First-principles data

Crystal  Space group  Functional  Shear modulus [GPa]  Elastic modulus [GPa]  expt.
CsInI2  Pnma  r2SCAN+rVV10  7  17  -
AgZn2GaO4  I-42m  r2SCAN  28  78  -
Hf2TaO2N3  Cmcm  r2SCAN  92  242  -
CuAl4As3TeSe  Imm2  r2SCAN  37  95  -
trifluorosulfonium tetrafluoroborate  Cmc21  r2SCAN+rVV10  4  11  -
galaxite (manganese aluminate)  -  r2SCAN+U  84  222  shear modulus 88.7 GPa (single crystal, Brillouin scattering)
Ba2CuO3  Cmcm  r2SCAN+U  40  105  -
Cu3AgP8  P21/c  PBEsol  49  125  -